DFT results

- MoTiSi2 [#12]: r²SCAN density 5.785 g/cm³, mean distance to the nearest neighbour 2.536 Å, lattice constant a 5.580 Å, lattice constant b 7.384 Å, lattice constant c 2.876 Å, β of the conventional cell 104.3 °
- Pt3Se2S6 [#1]: r²SCAN density 7.543 g/cm³, mean distance to the nearest neighbour 2.294 Å, lattice constant a 5.879 Å, lattice constant b 5.905 Å, lattice constant c 5.935 Å, mean distance from Se to its 3 nearest neighbours 2.439 Å
- TiZr7C2N2 [#44]: r²SCAN density 6.324 g/cm³, mean distance to the nearest neighbour 2.229 Å, lattice constant a 6.645 Å, lattice constant b 7.743 Å, lattice constant c 7.538 Å, mean distance from Zr to its 3 nearest neighbours 2.290 Å
- Al2In3As3P2 [#160]: r²SCAN density 4.532 g/cm³, mean distance to the nearest neighbour 2.496 Å, lattice constant a 4.136 Å, lattice constant c 50.84 Å, mean distance from the P site to its 4 nearest neighbours 2.501 Å
- Ga2CuPd2Y [#164]: r²SCAN density 8.160 g/cm³, mean distance to the nearest neighbour 2.639 Å, lattice constant a 4.298 Å, lattice constant c 6.421 Å, mean distance from the Cu site to its 14 nearest neighbours 2.854 Å
- TiWNbO9 [#156]: r²SCAN density 4.499 g/cm³, lattice constant a 5.441 Å
- HfScO [#129]: r²SCAN density 8.906 g/cm³, mean distance to the nearest neighbour 2.292 Å, lattice constant a 3.135 Å
- TiAs2 [#181]: GGA-PBEsol density 6.850 g/cm³, mean distance to the nearest neighbour 2.661 Å, lattice constant a 4.968 Å, lattice constant c 6.726 Å, mean distance from the Ti site to its 10 nearest neighbours 2.786 Å
- Mo2NbC2N [#38]: GGA-PBEsol density 8.631 g/cm³, mean distance to the nearest neighbour 2.185 Å, lattice constant a 2.818 Å, lattice constant b 8.739 Å, lattice constant c 5.044 Å, mean distance from the Mo site to its 6 nearest neighbours 2.182 Å
- AlSbSe3 [#12]: rVV10 density 4.464 g/cm³, mean distance to the nearest neighbour 2.545 Å, lattice constant a 17.89 Å, lattice constant b 3.678 Å, lattice constant c 10.02 Å, β of the conventional cell 119.5 °
- Co2SrGe2 [#139]: GGA-PBEsol density 6.896 g/cm³, mean distance to the nearest neighbour 2.487 Å, lattice constant a 3.972 Å, lattice constant c 10.71 Å, mean distance from the Sr site to its 22 nearest neighbours 3.441 Å [measured: a = 4.075, c = 10.681 Å (polycrystal, powder X-ray diffraction)]
- Al3SnCu2 [Fmm2]: r²SCAN density 5.710 g/cm³, mean distance to the nearest neighbour 2.581 Å, lattice constant a 5.061 Å, lattice constant b 8.773 Å, lattice constant c 8.562 Å, mean distance from Al to its 15 nearest neighbours 3.003 Å
- InTaSe2 [#187]: r²SCAN density 7.890 g/cm³, mean distance to the nearest neighbour 2.694 Å, lattice constant a 3.431 Å, lattice constant c 9.366 Å, mean distance from the In site to its 2 nearest neighbours 3.021 Å
- BaYTe2 [R-3m]: r²SCAN density 5.658 g/cm³, mean distance to the nearest neighbour 3.211 Å, lattice constant a 4.572 Å, lattice constant c 23.42 Å, mean distance from the Y site to its 6 nearest neighbours 3.132 Å
- ZnAg2SiS2Te2 [#42]: r²SCAN density 5.178 g/cm³, mean distance to the nearest neighbour 2.385 Å, lattice constant a 7.855 Å, lattice constant b 8.346 Å, lattice constant c 12.30 Å, mean distance from the Si site to its 4 nearest neighbours 2.341 Å
- Rb3NaAuICl2 [Pm]: r²SCAN density 3.768 g/cm³, mean distance to the nearest neighbour 3.196 Å, lattice constant a 8.156 Å, lattice constant b 4.650 Å, lattice constant c 8.323 Å, β of the conventional cell 109.7 °